DFT results

near-interface N_O in the SiO₂/Si₃N₄ system, d = 0.3 Å from interface 2 into a-Si₃N₄, local coordination 2 × Si / HSE06 (remark: one site in one model) / net spin moment (charge state +1) 0.00 μB / length of the N atom's shortest bond, to N (charge state +1) 1.533 Å / intrinsic atomic orbital (IAO) charge of the N atom (charge state +1) -0.74 e
β-Si₃N₄, P–Ti defect pair (P(Si)–Ti(Si)), charge 0, spin 1/2, about C1 symmetry, nucleus: Si with 4 N at 1.67 to 1.74 Å, 2.98 Å from the atom with the most spin / r2SCAN on HSE06 geometries (remark: the isotropic part lacks core polarization) / isotropic ²⁹Si hyperfine coupling a -29.4 MHz / axial ²⁹Si hyperfine coupling b (A∥ = a + 2b) -1.74 MHz
interstitial Cl inside the layer in free-standing monolayer ZrNCl (β) / HSE06 (remark: the same atoms are lower as another defect; not checked against measurements) / formation energy when neutral (from Cl2 gas) 4.77 eV
Ge, Ga–vacancy defect pair (Ga(Ge)–V(Ge)), at the measured lattice, charge -2, spin 1/2, about Cs symmetry, nucleus: Ge with 4 Ge at 2.45 Å, 4.29 Å from the atom with the most spin, mean of 2 alike / HSE06 (remark: probably depends on the cell's size; sensitive to the k-mesh; the isotropic part lacks core polarization) / principal ⁷³Ge hyperfine value (smallest in size) -2.87 MHz / principal ⁷³Ge hyperfine value (middle in size) -2.94 MHz / principal ⁷³Ge hyperfine value (largest in size) -6.31 MHz
zinc-blende GaAs (F-43m), N on As's site next to interstitial H, net spin 0 μB at charge +1 and 1 μB at charge 0 / HSE06 (remark: such values missed their lab check) / emission width at 0 K (hole capture at charge 0) 0.19 eV
amorphous In-Ga mixed oxide with a molar In-to-Ga ratio of 2:1, O atom (bonded to 3 Ga; 3.45 Å from the defect) at an O vacancy (charge +2; the missing O was bonded to 3 Ga; nearest metals Ga at 2.2 Å, Ga at 2.5 Å, Ga at 2.6 Å, Ga at 2.8 Å and Ga at 3.1 Å) / r2SCAN (remark: such values missed their lab check; a learned potential made the glass; the structure isn't a minimum in HSE06) / quadrupole coupling C_Q of ¹⁷O 6.67 MHz / field-gradient asymmetry η 0.01
Pd₂Si (#189), Nb replacing Si (Nb(Si)), most stable of the symmetry-inequivalent sites / PBEsol on r2SCAN geometries (remark: not checked against measurements) / solution energy (against bulk Nb and bulk Si) 2.29 eV
InGaZnO₄ (#10), O–O defect pair (Oᵢ–Oᵢ), cation-ordered structure, total magnetic moment 1 μB for q = -1 and 0 μB for q = -2 / r2SCAN (remark: one charge is never the lowest (negative U); the pair isn't bound at some charges) / mass-weighted displacement ΔQ between the charge states (-1/-2) 5.50 amu^½ Å / largest displacement of an atom between the charge states (-1/-2) 0.54 Å
the reaction SiH3Cl* → SiH2Cl* + H* on Si-terminated tetragonal MoSi2(112) precovered with 3.6 (Cp) per nm², 1.65 nm² cell / r2SCAN+rVV10//rev-vdW-DF2 (remark: the same calculation in rev-vdW-DF2 missed its lab check on clean surfaces' barriers; the layer rearranges into a higher form than its reference, and a lower one may exist; the search may have missed a lower arrangement of the layer) / activation barrier from the adsorbed reactant 0.81 eV / reverse activation barrier from the separately adsorbed products 0.87 eV / energy of the transition state relative to the gas-phase reactant 0.49 eV
MgZnO₂ (Pmc2₁) with 12.5% Ce substitution for Mg (2.6×10²¹ cm⁻³), atomically ordered alloy, neutral dopants on a regular lattice, r2SCAN cell of the dopant-free crystal, SOC off / r2SCAN (remark: the same calculation in HSE06 missed its lab check) / optical effective mass along a (undoped host with as many electrons in rigid bands) 0.591 m_e / optical effective mass along b (undoped host with as many electrons in rigid bands) 0.612 m_e / optical effective mass along c (undoped host with as many electrons in rigid bands) 0.599 m_e
hexagonal La₂O₃ (#164), Mn replacing La (Mn(La)), charge +1, spin 3/2, about Cs symmetry, nucleus: Mn with 4 O at 1.76 to 1.83 Å, part of the defect and with the most spin / DD-PBE0 on HSE06 geometries (remark: transition-metal guests' couplings missed their lab check; this charge is never the stable one; the orbital term is left out, and may be large) / isotropic ⁵⁵Mn hyperfine coupling a -112 MHz / axial ⁵⁵Mn hyperfine coupling b (A∥ = a + 2b) -9.93 MHz
amorphous mixed oxide of indium, gallium and zinc in the atomic proportions 1:2:1, O atom (bonded to 2 Ga and 1 Zn at 1.88 to 2.01 Å), no defects, quench #8 / LAK on r2SCAN geometries (remark: such values missed their lab check; a learned potential made the glass) / quadrupole coupling C_Q of ¹⁷O 4.58 MHz
HfSiO4 (I41/amd), F on O's site next to Si on Hf's site, charge +2, spin 1/2, about C1 symmetry, nucleus: Si with 5 O at 1.69 to 1.93 Å and 1 Si at 2.52 Å, part of the defect, 3.15 Å from the atom with the most spin / PBEsol on HSE06 geometries (remark: the isotropic part lacks core polarization) / isotropic ²⁹Si hyperfine coupling a 1.79 MHz / axial ²⁹Si hyperfine coupling b (A∥ = a + 2b) -0.26 MHz
layered hexagonal AlN co-doped with 16.7 cat% Ca and 16.7 cat% Si, held flat, epitaxially strained to the (0001) plane of the wurtzite phase at -2% biaxial strain, single Al₃₂Ca₈Si₈N₄₈ SQS / r2SCAN+rVV10 (remark: not checked against measurements) / energy relative to the wurtzite film 574.0 meV per formula unit
reaction Si2H6* → 2 SiH3* on Si-terminated IrSi(011) (axes b < a < c) precovered with 7.6 Si per nm², surface cell area 1.57 nm² / RPBE//rev-vdW-DF2 (remark: it binds differently on the clean surface; the clean surface's value is doubtful) / energy of the transition state less that on the clean surface, both relative to the gas -0.06 eV
SiH₄* → SiH₃* + H* step on Co/Si-terminated CoSi(100) carrying 1.3 preadsorbed N,N'-diisopropylacetamidinate (iPr-amd) ligands per nm², 1.56 nm² cell, iPr-amd: N,N'-diisopropylacetamidinate / harmonic transition-state theory on optB88-vdW//rev-vdW-DF2 (remark: the same calculation in rev-vdW-DF2 missed its lab check on clean surfaces' barriers; it may split as it lands; the saddle has no imaginary mode on a rigid slab; the saddle is mainly another motion than the bond's breaking) / log10 of the forward rate constant in s⁻¹ (200 °C) 11.9 / log10 of the forward rate constant in s⁻¹ (300 °C) 12.0 / log10 of the forward rate constant in s⁻¹ (400 °C) 12.1
Ni/Si-terminated NiSi(010) with one Si atom in the outermost plane replaced by Nb, c > a > b cell setting / RPBE on rescaled rev-vdW-DF2 geometries (remark: the same calculation in rev-vdW-DF2 missed its lab check on pure metals) / substitution energy (Nb taken from solid Nb, Si returned to solid Si) 1.14 eV / segregation energy (from the like site 5.0 Å deep, negative if this site is favored) -0.71 eV
aqueous Si(OH)₃-OSiH₃ + H₃PO₄ reaction (Si–O cleavage, SiO₂ cluster model), extra explicit waters: 6, etchant: 1 M, mechanism: associative / ωB97M-V/SMD//B3LYP-D4 (remark: this method missed its lab check; the change with temperature is unreliable) / Gibbs energy barrier at 80 °C (largest rise from the reactants or any minimum reached first) 76.1 kJ/mol / log10 of the Eyring rate per bond in s⁻¹ (80 °C, 1 mol/L of etchant) 1.6 / Gibbs energy barrier at 160 °C (largest rise from the reactants or any minimum reached first) 91.8 kJ/mol / log10 of the Eyring rate per bond in s⁻¹ (160 °C, 1 mol/L of etchant) 1.9
(100)-oriented Si₀.₅Ge₀.₅ in the 2×1 dimer reconstruction with one chemisorbed Cl at every dimer atom, reacted AlMe2(OiPr) (split into C4H10AlClO (with Cl from the slab, with no bond to the surface) and CH3 (on Ge)), coverage = 0.82/nm2 / r2SCAN on r2SCAN+rVV10 geometries (remark: one random arrangement of the alloy; other products may be lower) / shift of the vacuum level by the adsorbate (relative to the adsorbate-free surface) -0.21 eV
SiO₂ layer on Si₀.₅Ge₀.₅(001) strained to match silicon in-plane, Si dangling bond (backed by two Si and one Ge, a centre of the Pb family) near the interface, 0.9 Å into the Si0.5Ge0.5 from interface 1, total charge 0, reaction: Si• + HF → Si-F + H / r2SCAN+rVV10 (remark: one path at one site in one model; the released atom ends up bonded, not free; an end point may not be fully relaxed; more than one step, with one saddle converged; the path dips below its end; not checked against measurements) / reverse barrier 1.37 eV
a free-standing (112) film of 8 cation layers cut from tetragonal (P42/nmc) HfO2, indexed on a 3.6 × 3.6 × 5.2 Å cell, with 2 H2O taken up on each face per 36 Å² cell / LDA on r2SCAN+rVV10 geometries (remark: not checked against measurements; it may have no barrier to the lower form; only metastable) / energy relative to the bulk monoclinic (P21/c) phase and free H2O at 0 K 127.8 meV per cation
bare Pd(111), ordered monolayer of the amine C12H27N (R-NH2 → RNH2*, R = dodecyl), 4.36 molecules per nm², 2 per cell / BEEF-vdW on rev-vdW-DF2 geometries (remark: this kind of calculation missed its lab check; r2SCAN+rVV10's magnetism here may be an artefact; such changes were mostly too negative) / change in work function on coating -2.87 eV
GaN, Cd–F defect pair (Cd(Ga)–F(N)), charge +1, atom: Cd with 3 N at 2.13 to 2.14 Å and 1 F at 2.39 Å, part of the defect / r2SCAN / Bader charge of Cd (ground state) 1.00 e
wurtzite AlN (P63mc), Ag on Al's site, net spin 1 μB at charge -1 and 0 μB at charge -2 / DD-r2SCAN / mass-weighted displacement ΔQ between the charge states (-1/-2) 1.84 amu^½ Å / largest displacement of an atom between the charge states (-1/-2) 0.22 Å
tetragonal P42/nmc HfO₂ with La substituting 12.5% of the cation sites and charge-compensating vacancies on 3.12% of the O sites, film constrained in plane to the (001) net of the polar phase, biaxially strained by +2%, own lowest-energy orientation, alloy modeled by one Hf₂₈La₄O₆₂ SQS / PBEsol (remark: the same calculation in r2SCAN+rVV10 missed its lab check; the polar phase is strongly distorted; the tetragonal cell is distorted, and is tetragonal only on average) / energy relative to the polar Pca21 film -12.2 meV per formula unit
In2 supported on trimethylsilylated α-cristobalite SiO₂(101) with OSiMe3 and OH surface densities of 2.4 and 2.4 nm⁻², respectively, minimum-energy configuration found, non-reacted with the surface / PBEsol (remark: the same calculation in r2SCAN+rVV10 missed its lab check; an atom lies within the surface) / binding energy per atom against free atoms (positive if bound) 0.88 eV
adsorbate-free Ru(0001), band of the skeletal bend at C bonded to Ni, O and Ru (mixed with the skeletal bend at Ni bonded to three C and three Ru; skeletal bend at Ru bonded to C, Ni and 9 Ru; the higher in wavenumber of 2 such; 2 modes per cell) at the reacting site after the step Ni(CO)4 → Ni(CO)3* + CO*, cell area 1.0 nm² / r2SCAN+rVV10 (remark: such values missed their lab check in r2SCAN+rVV10; the product may have lower forms) / harmonic wavenumber (intensity-weighted mean) 423 cm-1
Mo3Si (Pm-3n), Cr3Si-type structure / PBEsol / lattice constant a 4.863 Å [expt.: a = 4.89 Å]
Si(100)-(2×1), with one H on each dimer atom, band of the O-C stretch of CH3 bonded to O (the lower in wavenumber of 2 such; one mode per cell) at the reacting site after the step Si-H* + Hf(OMe)4 → Si-Hf(OMe)3* + MeOH, 1.2 nm² cell / PBEsol (remark: not checked against measurements; the product may have lower forms) / infrared intensity (per cell, field normal to the surface) 2.4 km/mol
the reaction SiCl4* → SiCl3* + Cl* on Si-terminated CoSi2(111) precovered with 6.3 CH2CHCH2 per nm², 1.12 nm² cell / rev-vdW-DF2 (remark: the barrier may be too high, as the path starts above the reactants' lowest state; the surface itself rearranges; the layer rearranges into a higher form than its reference, and a lower one may exist; the search may have missed a lower arrangement of the layer; the barrier may be too low, as DFT didn't follow the whole path) / Si-Cl distance in the transition state (breaking bond) 2.73 Å / magnitude of the transition state's imaginary frequency (rigid slab) 125 cm-1 / net Bader charge on the adsorbate in the transition state -0.70 e / zero-point correction to the forward barrier -0.04 eV
Hf₀.₅Zr₀.₅O₂:Sc,H (antipolar Pbca, Sc = 6.25% of cations, H = 3.12% of anions), zero stress, one Hf₁₅Zr₁₅Sc₂O₆₂H₂ special quasirandom structure (SQS) / PBEsol (remark: not checked against measurements) / energy relative to the polar Pca21 phase -10.0 meV per formula unit
the reaction ZrI4* + SiI3* → ZrI3* + SiI4* on Si-terminated ZrSi2(021) (axes c < a < b) / r2SCAN+rVV10//rev-vdW-DF2 (remark: the same calculation in rev-vdW-DF2 missed its lab check; a lower path, on which other bonds change too, may exist; the barrier may be far too high, as the top wasn't joined to the reactant; no saddle, as the path falls straight to the products; further bonds break past the saddle; the top lies below the separated reactants or products) / energy of the proposed path's top above the separately adsorbed reactants 0.40 eV